At the r²SCAN+D3(BJ) level, GaAl3Te2SeS in Cm, #8 shows an average volume per atom of 27.6 Å3/atom. According to DFT-PBEsol, BAl4Sb5 in Cm has a bulk elastic modulus of 60 GPa. At the BEEF-vdW level, Sn2ZrS2Se4 in C2/m, #12 shows a calculated Eg^dir of 0.645 eV. At the PET-OMAD-S+D3(BJ) (machine-learned potential) level, Ba2Cu2Cd2S5 in C2/m (-2% uniaxial strain along [001]) shows a strain energy of 2.325 meV atom⁻¹ and a σ_uniaxial (tensile > 0) of -1.823 GPa. At the DFT-PBEsol level, FeNi3 in P4/mmm (on the lattice of FePt3) shows a net magnetic moment μ of 0.15 μ_B/atom. In the lab, unstrained FeNi3 (Pm-3m) shows a saturation moment per atom of 1.183 μB (magnetic induction). At the DFT-r2SCAN level, MoV2O8 in Cmm2, #35 shows a d_max from Mo to its first coordination shell of 1.901 Å. According to DFT-PBEsol, Ca2CuNiIn4 in Amm2 has a wavenumber of the lowest-lying optical phonon at the Brillouin zone centre (negative if imaginary) of 73.72 cm-1. According to DFT-r2SCAN, Y6SbO12 in R-3 has an average DOS within approximately ±0.4 eV of the Fermi level of 0.556 states/eV per atom. According to DFT-HSE06, AuAg3S2 in R-3m, #166 has a calculated energy band gap of 2.69 eV. At the DFT-PBEsol level, YCoNi3Sn in P2/m shows an average volume per atom of 14.7 Å3/atom. At the DFT-HSE06 level, ordered Cd0.5Hg0.5S in R3m, #160 shows a calculated energy band gap of 1.02 eV. At the DFT-HSE06 level, Ir4Sb3AsTe4 in Cm, #8 shows a transverse elastic wave velocity in the polycrystal of 2.784 km/s and an elastic Debye temperature θD of 327.4 K. At the optPBE-vdW level, manganese disilicide in P6422, #181 shows a bulk elastic modulus of 178 GPa. According to DFT-PBEsol, ordered Cs0.5K0.5H in R3m, #160 (lattice parameters set to CsRbH2 values) has a static dielectric constant κ of 9.7. According to DFT-r2SCAN, TaNbCu3In3 in P4mm has a wavenumber of the lowest-lying optical phonon at the Brillouin zone centre (negative if imaginary) of 50.60 cm-1. At the DFT-PBEsol level, HgBaSbH in P4/nmm, #129 shows a wavenumber of the lowest-lying optical phonon at the Brillouin zone centre (negative if imaginary) of 39.93 cm-1.